{"compound": "realgar (AsS)", "method": "LDA", "computed band gap [eV]": 1.5, "experiment": "band gap = 2.4 eV (single crystal, photoconductivity threshold)"}
{"compound": "Ba₂FeNbO₆", "space_group": "P4/mmm", "system": "at p = 7.5 GPa", "method": "SevenNet-0 (machine-learned potential)", "volume [Å³/atom]": 13}
{"compound": "KGeI3", "space_group": "Pm-3m", "method": "PET-MAD-S 1.6 (machine-learned potential)", "K_0 [GPa]": 19}
{"compound": "ZnSiN2", "space_group": "P21/c", "system": "-0.5% biaxial strain in the (001) plane", "method": "PBE", "a-axis length [Å]": 5.346, "lattice constant b [Å]": 6.241, "unit cell dimension c [Å]": 5.327, "density ρ [g/cc]": 4.543, "mean nearest-neighbour distance [Å]": 1.816, "min. Zn–1NN distance [Å]": 1.979}
{"compound": "CdMgSTe", "space_group": "R3m", "method": "PBE", "volume [Å³/atom]": 30}
{"compound": "MnCoNi2", "space_group": "Pmmm", "system": "+0.5% uniaxial strain along [001]", "method": "MEAM (force field)", "volume [Å³/atom]": 11}
{"compound": "YTeCl", "space_group": "P6₃mc", "system": "at the lattice parameters of BiTeCl", "method": "PBE+D3(BJ)", "lowest ω_opt(Γ) (< 0 if imaginary) [cm^-1]": 22.98, "one-third of the trace of the high-frequency dielectric tensor": 5.988, "n_∞ (orientational average)": 2.447, "extraordinary minus ordinary refractive index": -0.506}
{"compound": "Y2O3", "space_group": "P6/mmm", "system": "started as P-62m", "method": "PBE", "ΔH_f [eV/atom]": -3.4, "experiment": "Y2O3 (C-type, Ia-3): formation enthalpy = -1905 kJ/mol"}
{"compound": "Fe₂NiPtB₄", "space_group": "Pm", "method": "MACE-MPA-0 (machine-learned potential)", "volume [Å³/atom]": 9}
{"compound": "Mn₂CO", "space_group": "R-3m", "method": "PET-OMat-S (machine-learned potential)", "second-order elastic constant C44 [GPa]": 54.40, "Poisson's ratio ν_H in the Hill approximation": 0.292, "longitudinal sound velocity v_l (polycrystalline) [km s⁻¹]": 5.777, "transverse acoustic velocity v_T in polycrystalline form [km s⁻¹]": 3.128, "Θ_D (elastic) [K]": 476.4}
{"compound": "AgCu₂Al", "space_group": "Imm2", "system": "uniaxial strain ∥ [001]: -0.8%", "method": "EAM (force field)", "volume [Å³/atom]": 15}
{"compound": "Li₄PdCdAl₂", "space_group": "R3m", "method": "PBE", "density ρ [g/cc]": 3.991, "mean nearest-neighbour distance [Å]": 2.638, "a-axis length [Å]": 4.441, "unit cell dimension c [Å]": 21.96, "average Al-site bond length (14 nearest neighbors) [Å]": 2.913}
{"compound": "K2ZrMoS6", "space_group": "P4/mmm", "system": "at 6 GPa", "method": "LAK", "computed band gap [eV]": 0.0}
{"compound": "LiIO3", "space_group": "P63", "system": "+3% uniaxial strain along [0001], other dimensions held", "method": "PBEsol", "ε_s": 9, "experiment": "unstrained LiIO3 (P63): static permittivity = 6.6 (for longitudinal-wave transducer element)"}
{"compound": "MgFeZn₈O₁₀", "space_group": "P1", "method": "PBE+U", "magnetic moment per atom [μB per atom]": 0.2}
{"compound": "1T-SnSe₂", "method": "PBE+D3(BJ)", "remark": "without LO-TO splitting", "top zone-centre optical mode [cm^-1]": 241}